formula, symmetry, system, method, incompressibility [GPa], experiment
V-Cr compound VCr₂, I4/mmm, -, PET-OMAD-S (machine-learned potential), 224, -
MgY₂B₆ (magnesium yttrium boride), P6/mmm, -, DFT (PBEsol), 164, -
MgMoN2, P63/mmc, at 3 GPa, DFT (PBEsol), 276, -
CsRbLi2SnSe4, P2, -, PET-OMAD-S+D3(BJ) (machine-learned potential), 21, -
Co-Au-In compound CoAuIn₃, P3m1, -, MACE-MPA-0 (machine-learned potential), 86, -
ordered Cs₀.₅Rb₀.₅CaSb, P4mm, -, MACE-MPA-0 (machine-learned potential), 19, -
Sr₂Ca₂Zn₂Bi₃As, Cm, -, DFT (PBEsol), 39, -
Zr-Cu-Al compound Zr₂CuAl, Pmmm, -, DFT (PBEsol), 116, -
In₂BAl₂Sb₅, Imm2, -, DFT (PBEsol), 54, -
ordered Cd₀.₅Hg₀.₅Se₀.₇₅Te₀.₂₅, P3m1, -, SevenNet-l3i5 (machine-learned potential), 39, -
Mo-Cu-Al compound MoCu₃Al₂, P4/mmm, -, BEEF-vdW, 142, -
ordered CuBS₀.₅Se₁.₅, C2, -, optPBE-vdW, 89, -
SrCu2O4, Pmna, -, DFT (PBEsol), 78, -
perovskite KMgF3, Pm-3m, -, AFQMC, 79, "bulk modulus = 75 GPa (cubic perovskite, adiabatic)"
Rb₂SO₂F₄, I4/mmm, -, DFT (PBEsol), 20, -
Ba₂Bi₂O₂Se₃, C2/m, -, SevenNet-l3i5 (machine-learned potential), 29, -
HfZrTaNbGe2, C2/c, -, DFT (PBEsol), 162, -
Pd-Cu compound Pd₃Cu, P6₃/mmc, -, EAM (force field), 174, -
CsNa₂LaI₆ (cesium sodium lanthanum iodide), R3, -, SevenNet-l3i5+D3(BJ) (machine-learned potential), 13, -
Li-Mg-Pt-Sn compound LiMgPtSn, F4̄3m, -, PET-OMAD-S (machine-learned potential), 91, -
Nb-Ni compound NbNi, P4/mmm, -, DFT (PBEsol), 210, -
Zr-Pt-Al compound Zr₂Pt₃Al, R3̄m, -, DFT (PBEsol), 205, -
SrSc₂ZrO₆ (strontium scandium zirconium oxide), P3̄m1, -, DFT (PBEsol), 150, -
ZnCdHgO₃ (zinc cadmium mercury oxide), P1, -, DFT (r2SCAN), 113, -
KBa₂AgBr₆ (potassium barium silver bromide), R3, -, DFT (PBEsol), 19, -
LaSO₃Cl, P2₁/m, -, DFT (PBEsol), 44, -
W3MoC4, Cmm2, -, PET-MAD-S 1.6 (machine-learned potential), 312, -
K₂BaSnI₆ (potassium barium tin iodide), R3, -, DFT (PBEsol), 14, -
CaGaAlS₄ (calcium gallium aluminum sulfide), Cmcm, -, PET-MAD-S 1.6 (machine-learned potential), 58, -
cubic BaSi₂, -, -, DFT (r2SCAN), 57, "BaSi2 (Pnma): bulk modulus = 27.94 GPa (powder, high-pressure X-ray diffraction)"
Mg-Ag compound MgAg₅, F4̄3m, -, DFT (PBEsol), 94, -
LaYSc₂Au₄Ga₄, C2/m, -, PET-MAD-S 1.6 (machine-learned potential), 87, -